Simulation summary

PET-OMAD-S (machine-learned potential) run on VMo2 [P2_1/m] (remark: without LO-TO splitting) finished: top zone-centre optical mode = 274 1/cm
vdW-DF3-opt1 run on (110) Hf5Fe4Zn surface [P4/mmm], 8.8 Å film (remark: doubtful: it includes the strain energy of another functional's geometry) finished: surface formation energy = 2.29 J/m²
hybrid DFT (HSE06) run on MoSn2 [I4/mcm], neutral H_i, 24-atom cell finished: DOS near EF (about ±0.4 eV) = 0.276 states/eV per atom
hybrid DFT (HSE06) run on IrPt2 [P-3m1], (10-10) surface, 21.5 Å film finished: DOS near EF (about ±0.2 eV) = 0.988 states/eV per atom
DFT (r2SCAN) run on (11-20) YZrPSe surface [R3m], 7.5 Å film finished: DOS near EF (about ±0.2 eV) = 0.530 states/eV per atom
hybrid DFT (HSE06) run on Cd2ZnSe3 [P31m], As_Se (next to 3 Cd and 1 Zn), 1 in 18 finished: theoretical max. energy gap near EF = 1.122 eV, theoretical energy separation between the highest filled and lowest empty states = 0.000 eV, net spin magnetisation per cell = 1 μ_B, largest on-site spin moment = 0.254 μ_B [observed: undoped Cd2ZnSe3 (alloy, P63mc): band gap = 1.99 eV (295 K, photoluminescence)]
rev-vdW-DF2 run on Sc2NiAl8 [P4/mmm], Lu_Sc, 1 in 8 (remark: doubtful: it includes the strain energy of another functional's geometry) finished: ΔE_sub = 0.23 eV
PBEsol+D3(BJ) run on B2PAs [I-42d], (110) surface, 8.2 Å film finished: CBM depth below vacuum = 4.80 eV
rVV10 run on IrCo3Te8 [C2/m], 2D sheet, 1 layer finished: cleavage energy Ecl = 0.77 J/m²
PET-OMat-S (machine-learned potential) run on Ca2La2Ir8As7P [I4mm] finished: maximum zone-centre phonon frequency ω_max of the modelled cell = 330.0 1/cm
SevenNet-l3i5 (machine-learned potential) run on LaYRuCu [F-43m], (110) surface, 12.2 Å film finished: surface formation energy = 0.62 J/m²
BEEF-vdW run on Ni2CuAl [R-3m], Si_Al, 25% Si (remark: doubtful: the run may have ended in a false, metastable or unconverged electronic or spin state) finished: net spin magnetisation per cell = 0.013 μ_B, largest on-site spin moment = 0.283 μ_B